Task: estimate the hybrid DFT (HSE06) result for AuSc3O6 [P-1].
Answer: calculated Eg 3.57 eV

Task: estimate the DFT (r2SCAN) result for the neutral V_Mn defect in MnPd2 [#62].
Answer: vacancy-induced change in total magnetic moment 4.92 μ_B

Task: estimate the DFT (r2SCAN) result for the (110) facet of NiPdSi2 [#26] (remark: on (110), nearest to Si).
Answer: dissociation barrier of adsorbed H2S (r2SCAN) 0.05 eV and r2SCAN transition-state energy for H2S dissociation -0.358 eV

Q: What does DFT (r2SCAN) give for GdRhIn2 [#63]?
A: The magnetic moment is 1.85 μ_B/atom.

Task: estimate the hybrid DFT (HSE06) result for Nowotny–Juza LiMgAs.
Answer: calculated Eg 2.12 eV

Q: What does DFT (r2SCAN) give for willemite-type zinc orthogermanate?
A: The bulk modulus B0 is 122 GPa.
As measured, Zn2GeO4 (R-3) has a bulk modulus of 117.8 GPa (powder, 295 K, synchrotron X-ray diffraction in a diamond anvil cell).

Task: estimate the hybrid DFT (HSE06) result for SbSiTe3 [R-3].
Answer: calculated direct band gap 0.92 eV
Experiment gives it a band gap of 0.6 eV (powder, optical absorption edge).

Task: estimate the DFT (r2SCAN) result for the (30-1) facet of GaHf6N3 [#11].
Answer: γ_surf 1.77 J m-2

Q: What does r²SCAN+rVV10 give for TlCr3S5 [C2/m]?
A: The volume per atom is 18.8 Å3/atom.

Q: What does DFT (r2SCAN) give for the (10-10) facet of Ti3SiN2 [#194] (remark: on (10−10), O next to Ti, H to Si and Ti)?
A: The dissociation barrier of adsorbed H2O (r2SCAN) is 0.57 eV, the r2SCAN dissociative adsorption energy of H2O (adjacent fragments) is -1.20 eV and the r2SCAN transition-state energy for H2O dissociation is -0.183 eV.

Task: estimate the DFT (r2SCAN) result for Ca3Au4Ga7 [#71].
Answer: density ρ 8.49 g/cm3, decomposition energy (negative if stable) 41 meV atom⁻¹, cohesive energy 3.39 eV atom⁻¹ and N(EF) 0.33 per eV per atom

Task: estimate the DFT (r2SCAN) result for kesterite-type Ag2ZnGeSe4.
Answer: density ρ 5.60 g/cm3, decomposition energy (negative if stable) -2 meV atom⁻¹ and cohesive energy 3.05 eV atom⁻¹

Q: What does r²SCAN+rVV10 give for ordered Ga0.5Al0.5Sb [#160]?
A: The flatness of the equilibrium crystal habit is 1 and the surface energy weighted by Wulff facet area fractions is 0.74 J m-2.

Q: What does DFT (r2SCAN) give for Y3Ni3Zn [#63]?
A: The magnetic moment is 0.00 μ_B/atom.

Q: What does DFT (r2SCAN) give for the neutral V_S defect in wurtzite-stannite Cu2HgSiS4?
A: The vacancy-induced change in total magnetic moment is 0.00 μ_B.

Task: estimate the r²SCAN+rVV10 result for gamma titanium monoaluminide.
Answer: density ρ 3.89 g/cm3, cohesive energy 4.77 eV atom⁻¹ and N(EF) 0.763 per eV per atom
In the lab, TiAl (L1_0, P4/mmm) shows a cohesive energy of 4.51 eV per atom. In the lab, TiAl (γ, L1_0, P4/mmm) shows a density of 3.837 g/cm³.

Q: What does r²SCAN+rVV10 give for RhSbTe [#198]?
A: The density ρ is 8.81 g/cm3, the decomposition energy (negative if stable) is -66 meV atom⁻¹ and the cohesive energy is 4.24 eV atom⁻¹.
In experiments on RhSbTe (pyrite type), the density is 8.96 g/cm³ (298 K, X-ray density).

Q: What does DFT (r2SCAN) give for Ba8InRh7F40 [#2]?
A: The magnetic moment is 0.00 μ_B/atom.

Q: What does DFT (r2SCAN) give for Ba24Sr7PrO32 [#160] (remark: 4f moments left out)?
A: The magnetic moment is 0.00 μ_B/atom.

Task: estimate the r²SCAN+rVV10 result for ordered CdTe0.5Se0.5 [#115].
Answer: density ρ 5.70 g/cm3, decomposition energy (negative if stable) 14 meV atom⁻¹ and cohesive energy 2.56 eV atom⁻¹

Q: What does r²SCAN+rVV10 give for the (110) surface of Y3AlN [Pm-3m]?
A: The vacuum work function is 2.74 eV.

Q: What does r²SCAN+D4 give for Nd3N2SeBr [#62] (remark: 4f moments left out)?
A: The magnetic moment is 0.00 μ_B/atom.

Q: What does the study of a defect (r²SCAN+rVV10, against HSE06's band edges) give for Bi on Se's site in SiSeS [P21/c]?
A: The formation energy of the defect with the Fermi level at mid-gap, under growth conditions that favour it is 1.52 eV.

Q: What does r²SCAN, against HSE06's band edges give for interstitial Al in 3C-SiC [F-43m]?
A: The ionisation energy of the defect's deepest level with respect to the closer band edge is 0.54 eV.